CdHgS2 [P3m1] / PET-OMAD-S (machine-learned potential) (remark: without LO-TO splitting) / highest zone-center phonon 290 cm⁻¹
MnO2 [P4_2nm], under biaxial strain of -3% in the (001) plane / SevenNet-l3i5 (machine-learned potential) / volume 9.4 Å³ per atom; vs experiment: unstrained MnO2 (P42/mnm): volume = 9.25 Å³/atom (diffraction)
Ba2TiSnO6 [P4/mmm], under biaxial strain of -2% in the (001) plane / PET-OMAD-S (machine-learned potential) / volume 13.0 Å³ per atom
CsKBrI [P4mm], under biaxial strain of -2% in the (100) plane / PET-OMAD-S (machine-learned potential) / energy relative to the unstrained cell 1.849 meV/atom / mean in-plane stress, positive in tension -0.305 GPa
vacancy-ordered double perovskite Cs2HfI6 / DFT-r2SCAN / bulk modulus 10 GPa
YTaO4 [P2_1] / DFT-PBEsol / formation energy -3.31 eV per atom; vs experiment: YTaO4 (M' monoclinic, P2/c): formation enthalpy = -2067 kJ/mol, or -3.571 eV/atom (powder, 298 K, oxide melt solution calorimetry with literature oxide enthalpies)
NbWS2Te2 [P-6m2] / DFT (LDA) (remark: doubtful: it includes the strain energy of another functional's geometry) / formation energy -0.68 eV per atom
TiSi2O6 [C222] / HSEsol / calculated band gap 5.79 eV
AgTl [P4/mmm] / DFT (LDA) / density 12.53 g/cm³ / mean distance to the nearest neighbour 3.012 Å / lattice constant a 3.281 Å / lattice constant c 3.843 Å / mean distance from the Tl site to its 12 nearest neighbours 3.102 Å
hexagonal La2O3 [P-3m1], under biaxial strain of +1.5% in the (0001) plane / DFT-PBEsol / calculated band gap 3.63 eV; vs experiment: unstrained La2O3 (P-3m1): band gap = 6.0 eV (indirect, approximate)
Fe4Co3Ni [P4/mmm] / DFT-PBEsol / density of states within about 0.2 eV of the Fermi level 0.973 states/eV per atom / spin polarisation near the Fermi level -68.08 % / largest spin moment on one atom 2.807 μB
WMo2 [P-3m1], under biaxial strain of -1% in the (0001) plane / EAM (force field) / lowest optical phonon at the zone centre (negative if imaginary) 162.2 cm⁻¹